Compound & Symmetry & Theory & Result & experimental value \\
\hline
orthorhombic cobaltous bromide & Ibam & r2SCAN+U & theoretical E$_{gap}$ 3.2 eV & CoBr2 (P-3m1): band gap = 3.0 eV (film, 1 layer, scanning tunnelling spectroscopy) \\
triclinic Li$_2$Mn(CO$_3$)$_2$(O$_2$) & P-1 & r2SCAN+U & formation enthalpy -1.7 eV/atom & - \\